First-principles data

PET-MAD-S 1.6 (machine-learned potential) predicts that Ni1 Si1 (Pmmn, #59) (remark: without LO-TO splitting) has an ω_max(Γ) of 424 cm⁻¹. As measured, Ni1 Si1 (Pnma) has a highest zone-centre phonon of 398 cm⁻¹ (film, Raman scattering at room temperature).
PET-OMat-S (machine-learned potential) gives As5 Ga4 In1 (Imm2, #44) (remark: without LO-TO splitting) an ω_max(Γ) of 249 cm⁻¹.